DFT results

According to r2SCAN-L, ordered TaCuSiAs₀.₅P₀.₅ (P4mm) (lattice fixed to that of Zr₂Cu₂Si₂AsP) has a density of states within about 0.2 eV of the Fermi level of 0.413 states/eV per atom.
At the HSE06 level, HfMoGe (Pnma) (-0.5% (010) biaxial strain) shows a calculated band gap of 0.00 eV.
According to SG4, TiPtAg (P4/nmm) has a formation energy of -0.53 eV/atom.
According to SevenNet-0 (machine-learned potential), Ti₂RhAl₈ (P4/mmm) has a formation energy of -0.56 eV/atom.
At the optB88-vdW level, Ti2NbIr (P42/mmc) shows a density of states within about 0.2 eV of the Fermi level of 1.121 states/eV per atom.
According to PET-MAD-S 1.6 (machine-learned potential), Pd₂B (Pnnm) has a lowest optical phonon at the zone centre (negative if imaginary) of 106.1 cm⁻¹.
At the PBEsol level, ordered Ba₀.₅Ca₀.₅CuP (P3̄m1) shows a volume of 20.0 Å³/atom.
According to PBEsol, ordered Hf₀.₅Zr₀.₅RuP (P4̄m2) has a formation energy of -0.61 eV/atom.
At the r²SCAN level, ordered Hf₀.₅Zr₀.₅V₅ (C2/m) shows a lowest optical phonon at the zone centre (negative if imaginary) of -124.9 cm⁻¹.
According to EV93, PbZnTe₂ (P4̄m2) has a mean electron effective mass of 0.96 m_e.
At the r2SCAN+D4 level, Ba₄P₂FBr (P2/m) shows a volume of 33.9 Å³/atom.
At the WC level, Ga2AlP2As (I-4m2) (at 1 GPa) shows a volume of 21.2 Å³/atom.
At the PBEsol level, Co₃Ni (Pm3̄m) (at a pressure of 1.5 GPa) shows a lowest optical phonon at the zone centre (negative if imaginary) of 186.4 cm⁻¹.
According to PBEsol, Ni₄AlAs₃ (P6̄m2) has a formation energy of -0.36 eV/atom.
At the EAM (force field) level, Ti4PtAg (P4/mmm) (remark: doubtful: it relaxed to a cell whose proportions differ from the given one's by over 8%) shows a lowest optical phonon at the zone centre (negative if imaginary) of 55.32 cm⁻¹.
According to QSGW, hexagonal Na₃Sb (P6₃/mmc) (at a pressure of 8 GPa) has a calculated band gap of 2.41 eV. Measurements on Na3Sb (hexagonal, P63/mmc) find a band gap of 1.1 eV (n-type photocathode).
According to r²SCAN, Cu₂GaBTe₄ (I4̄) (+0.5% uniaxial deformation along [100]) has a lowest optical phonon at the zone centre (negative if imaginary) of 62.96 cm⁻¹.
At the vdW-DF-C09 level, PbS (R3m) (remark: without LO-TO splitting) shows a highest zone-center phonon frequency of 230 cm-1. In experiments on PbS (Fm-3m), the highest zone-centre phonon is 65 cm⁻¹ (at 300 K).
At the r²SCAN level, CaCo₂SiSn (I4mm) shows a volume of 17.1 Å³/atom.
According to r²SCAN, BeCd₂Te₃ (Cmc2₁) has a lowest optical phonon at the zone centre (negative if imaginary) of 36.05 cm⁻¹, a mean lattice thermal conductivity at 300 K of 4.711 W/(m K) and a mean lattice thermal conductivity at 300 K with a single isotope of each element of 4.803 W/(m K).
At the MS2 level, AgIn₂SnBi (P3m1) (remark: doubtful: it includes the strain energy of another functional's geometry) shows a formation energy of 0.06 eV/atom.
At the SCAN level, Ba₂OTe (P4/nmm) shows a calculated band gap of 2.17 eV. In experiments on it, the optical gap is 3.0 eV (approximate value).
At the HSE06 level, Ru₂CuAl₃ (Cmmm) (at a pressure of 2.5 GPa) shows a volume of 12.9 Å³/atom.
According to HSE06, In₂GaBi₃ (Cm) has a density of states within about 0.2 eV of the Fermi level of 0.376 states/eV per atom.
According to SevenNet-l3i5 (machine-learned potential), CaTiF₆ (Fm3̄m) (-1% uniaxial deformation along [110]) has an energy relative to the unstrained cell of 0.198 meV/atom and a uniaxial stress, positive in tension of -0.350 GPa.
According to PBEsol, ordered Al₀.₂₅Ga₀.₇₅O (P1) has a volume of 15.2 Å³/atom.
At the HSE06 level, ScMnAsO (P4/nmm) (+0.5% (001) biaxial strain) shows a density of states within about 0.2 eV of the Fermi level of 0.144 states/eV per atom, a spin polarisation near the Fermi level of 15.89 %, a largest spin moment on one atom of 4.395 μB, an energy relative to the unstrained cell of 0.413 meV/atom and a mean in-plane stress, positive in tension of 0.863 GPa.
According to r2SCAN+D3(BJ), Bi2Se2IBr (Pm) (+2.4% uniaxial strain along [001]) (remark: without LO-TO splitting) has a highest zone-center phonon frequency of 178 cm-1.
At the r2SCAN+D3(BJ) level, Zr₂PbGeS₆Se₂ (Cm) (+1% (100) biaxial strain) shows a volume of 23.9 Å³/atom.
At the PET-OMat-S (machine-learned potential) level, Co3N (P6322) shows a lowest optical phonon at the zone centre (negative if imaginary) of 136.3 cm⁻¹.
According to rev-vdW-DF2, NbS2F2 (P-1) (at 4 GPa) has a volume of 15.4 Å³/atom.
According to r2SCAN+D3(BJ), IrSnSe₄ (C2/m) (+1.6% (100) biaxial strain) has a volume of 23.6 Å³/atom.